compound	symmetry	case	functional	remark	result	expt.
Ba3Ti2SnO9	Cmm2	-	HSE06	-	computed max. energy gap near EF 4.072 eV; computed occupied-unoccupied gap 4.072 eV	-
BaWN3	P1	nitrogen-site carbon (site 5 of 6), 1 in 18	HSE06	-	computed max. energy gap near EF 1.063 eV; computed occupied-unoccupied gap 1.063 eV; net spin magnetisation per cell 1 μB; maximum local spin moment 0.164 μB	-
Sn2HgSe3	C2/c	-	WC	-	computed max. energy gap near EF 0.226 eV; computed occupied-unoccupied gap 0.226 eV	-
orthorhombic GeS	Pnma	germanium-site tin, 1 in 16	HSE06	-	computed max. energy gap near EF 1.675 eV; computed occupied-unoccupied gap 1.675 eV	undoped GeS (Pnma): band gap = 1.6 eV
SrCuInS3	Cmcm	sulfur-site tellurium (6-fold site), 1 in 18	RS-DDH	-	computed max. energy gap near EF 1.348 eV; computed occupied-unoccupied gap 1.348 eV	-
Cd2MnSbO6	C2/m	cadmium-site indium, 1 in 8	DD-RSH-CAM	not the ground state	computed max. energy gap near EF 1.895 eV; net spin magnetisation per cell 17 μB	-
Lu2ScAlO6	C2/m	Ti substituting for Sc, 1 in 4	r²SCAN	-	computed max. energy gap near EF 3.337 eV; computed occupied-unoccupied gap 0.908 eV	-
CuIn2AsS2	I-4m2	-	HSE06	-	computed max. energy gap near EF 0.718 eV; computed occupied-unoccupied gap 0.718 eV	-
antiferrodistortive SrTiO3	-	strontium-site bismuth, 25% Bi	HSE06	-	computed max. energy gap near EF 3.747 eV; computed occupied-unoccupied gap 0.000 eV	undoped SrTiO3 (perovskite, I4/mcm): band gap = 3.22 eV (single crystal, 8 K, photoluminescence)
Mg2RuFeO6	R3	neutral lithium at an interstitial site, 40-atom cell	HSE06	doubtful	computed max. energy gap near EF 1.168 eV; computed occupied-unoccupied gap 1.168 eV; net spin magnetisation per cell 9 μB; maximum local spin moment 4.133 μB	-
K2PbSnAs2	P3m1	neutral potassium vacancy (3-fold site), 24-atom cell	HSE06	doubtful: the moment doesn't fit the electron count, so bands are partly filled on this k-mesh	computed max. energy gap near EF 0.456 eV; computed occupied-unoccupied gap 0.000 eV; net spin magnetisation per cell 0.500 μB; maximum local spin moment 0.038 μB	-
Sn2TiO4	P4_2/mbc	tin-site zirconium, 1 in 8	LDA	doubtful: the moment doesn't fit the electron count, so bands are partly filled on this k-mesh	computed max. energy gap near EF 0.969 eV; computed occupied-unoccupied gap 0.000 eV	Sn2TiO4 (P42/mbc): optical gap = 1.5 eV (roughly, the onset of the photovoltage, at an unstated temperature, by surface photovoltage spectroscopy, on a powder)